Simulation summary

Within r2SCAN, Mn2Rh2Sb (P-4m2) is found to have a volume per atom of 15 Å³/atom. Within r²SCAN+rVV10, CaI2 (P-3m1) is found to have a volume per atom of 40 Å³/atom. Sc₅Os₄Ga (Cmmm) was studied in r2SCAN, where its volume per atom equals 17 Å³/atom. Within HSE06, BeCdGe₂As₄ (I4̄) is found to have a volume per atom of 22 Å³/atom. Within r2SCAN, SrPtZn (Pnma) is found to have a volume per atom of 22 Å³/atom. CdZnIn₄Se₄S₄ (P4̄) was studied in r²SCAN+rVV10, where its volume per atom equals 26 Å³/atom. Within r2SCAN, Fe₃Al₁₃ (R3c) is found to have a volume per atom of 14 Å³/atom. Within r²SCAN+rVV10, BaPbTe₂ (I4₁/amd) is found to have a volume per atom of 39 Å³/atom. Within r2SCAN, Sm₂MgGe₂ (P4/mbm) is found to have a volume per atom of 24 Å³/atom. Within r2SCAN, Pd4AgHg3 (P4/mmm) is found to have a volume per atom of 17 Å³/atom. Ca4Zn2Sb2Te3 (P-3m1) was studied in r²SCAN+rVV10, where its volume per atom equals 29 Å³/atom. Within HSE06, MgMo₂O₇ (P2₁/c) is found to have a volume per atom of 16 Å³/atom. In the lab, it shows a volume of 15.68 Å³/atom (diffraction). Within r2SCAN, Cu₂Mg₅Zn₁₀Te₁₆ (I4̄2m) is found to have a volume per atom of 29 Å³/atom. LiPd₂ScTe₂ (R3̄m) was studied in r²SCAN+rVV10, where its volume per atom equals 21 Å³/atom. AcVO4 (Pnma) was studied in r²SCAN+rVV10, where its volume per atom equals 14 Å³/atom. Within r²SCAN+U, MgTeO₃ (Pnma) is found to have a volume per atom of 12 Å³/atom. ZnGa₂GeAs₄ (I4̄) was studied in r²SCAN+rVV10, where its volume per atom equals 22 Å³/atom. Within r2SCAN, Ba₅Bi₂O₉Cl₂ (P6₃/mmc) is found to have a volume per atom of 22 Å³/atom. LiRh₂O₄ (Pmn2₁) was studied in r2SCAN, where its volume per atom equals 10 Å³/atom. YPtPb (F4̄3m) was studied in PBEsol, where its volume per atom equals 25 Å³/atom. Nb₅Ge₃ (P6₃/mcm) was studied in r2SCAN, where its volume per atom equals 17 Å³/atom. Nb₃AlC₂ (P6₃/mmc) was studied in r2SCAN, where its volume per atom equals 13 Å³/atom. RuVO₂F₆ (P1) was studied in r²SCAN+rVV10, where its volume per atom equals 12 Å³/atom. Within r2SCAN, Tl₃PbRu₄O₁₄ (R3̄m) is found to have a volume per atom of 12 Å³/atom.